| Crystal | Symmetry | System | Functional | Remark | Result | experiment |
|---|---|---|---|---|---|---|
| Ag2HgGeS4 | I-42m | electrons | HSE06 + spin-orbit coupling | - | highest power factor over relaxation time (300 K) 1.6 ×10¹⁰ W/(m K² s); highest power factor over relaxation time (600 K) 4.3 ×10¹⁰ W/(m K² s); highest power factor over relaxation time (900 K) 7.8 ×10¹⁰ W/(m K² s) | - |
| B-Ho<sub>2</sub>O<sub>3</sub> | - | - | r²SCAN | - | rms displacement along one axis at 298 K (Ho) 0.067 Å; rms displacement along one axis at 298 K (O) 0.081 Å | - |
| orthorhombic AgInTe<sub>2</sub> | Pna2<sub>1</sub> | - | r2SCAN+rVV10 and r2SCAN | - | electron Frohlich coupling 0.150; electron polaron binding 3.0 meV; electron polaron mass 0.072 m_e; hole Frohlich coupling 0.363; hole polaron binding 7.3 meV; mean longitudinal polar phonon 20 meV | - |
| tetragonal SrLa<sub>2</sub>PtO<sub>5</sub> | P4/mbm | - | r²SCAN | - | energy above hull 41 meV/atom; cohesive energy 6.14 eV/atom; density 7.71 g/cm³; formation energy with spin-orbit coupling -2.851 eV/atom | - |
| anhydrite (CaSO<sub>4</sub>) | - | - | r²SCAN | - | static dielectric constant 6.6 | static permittivity 6.3 (anhydrite) |
| monoclinic Sc<sub>2</sub>Ti<sub>2</sub>O<sub>7</sub> | C2/m | - | r²SCAN | - | strongest infrared line 660 cm-1; strongest infrared line's intensity 2510 km/mol; total infrared intensity 16157 km/mol; highest polar longitudinal frequency 998 cm-1 | - |
| orthorhombic CaAl<sub>2</sub>SiN<sub>4</sub> | Pmn2<sub>1</sub> | - | r²SCAN | signs depend on the cell's orientation | piezoelectric stress coefficient (e15) 0.39 C/m²; piezoelectric stress coefficient (e24) 0.66 C/m²; piezoelectric stress coefficient (e31) 0.60 C/m²; piezoelectric stress coefficient (e32) 0.53 C/m²; piezoelectric stress coefficient (e33) -1.12 C/m² | - |
| rhombohedral CsGdS<sub>2</sub> | R-3m | - | r2SCAN+rVV10 | - | rms displacement along one axis at 0 K (Cs) 0.046 Å; rms displacement along one axis at 0 K (Gd) 0.035 Å; rms displacement along one axis at 0 K (S) 0.052 Å | - |
| tetragonal ordered Ba<sub>0.8</sub>Sr<sub>0.2</sub>O | I4/m | - | r²SCAN | - | percent change of axes for 1 percent of volume (a) 0.33; percent change of axes for 1 percent of volume (c) 0.34 | - |
| Sc2SeS2 | Immm | at 600 K | r²SCAN | - | cubic forces at classical thermal displacements percent of harmonic 25; four phonon percent of heat carrying phonons scattering 21; tunnelling percent of conductivity 5 | - |
| hexagonal CdTe | P6<sub>4</sub>22 | - | r2SCAN+rVV10 | without LO-TO splitting | highest zone-center phonon frequency 167 cm⁻¹ | CdTe (F-43m): highest zone-centre phonon 141 cm⁻¹ (Raman scattering) |
| orthorhombic V<sub>2</sub>O<sub>3</sub>F | Imma | - | r2SCAN+U | - | mean phonon frequency (V) 312 cm-1; mean phonon frequency (O) 445 cm-1; mean phonon frequency (F) 319 cm-1 | - |
| MnC6N2H4Br2 | P21 | - | r2SCAN+rVV10 and HSE06 | - | elastic constant (C46) -5.5 GPa | - |
| tetragonal CuFeSe<sub>2</sub> | P-42m | - | r²SCAN | - | mean phonon frequency (Cu) 124 cm-1; mean phonon frequency (Fe) 194 cm-1; mean phonon frequency (Se) 149 cm-1 | - |
| monoclinic AlWO<sub>4</sub> | C2/m | n-type conduction | HSE06 + spin-orbit coupling | - | highest power factor over relaxation time (300 K) 16 ×10¹⁰ W/(m K² s); highest power factor over relaxation time (600 K) 27 ×10¹⁰ W/(m K² s); highest power factor over relaxation time (900 K) 33 ×10¹⁰ W/(m K² s) | - |
| triclinic SrY<sub>2</sub>Si<sub>3</sub>O<sub>10</sub> | P-1 | T/K = 600 | r²SCAN | - | lattice thermal conductivity 1.8 W/(m K); isotopically pure lattice thermal conductivity 1.9 W/(m K); lattice thermal conductivity in 100 nm grains 1.7 W/(m K); lattice thermal diffusivity 0.65 mm²/s; isochoric heat capacity 2.85 MJ/(m³ K); heat capacity weighted anharmonic linewidth percent of frequency 3.9 | - |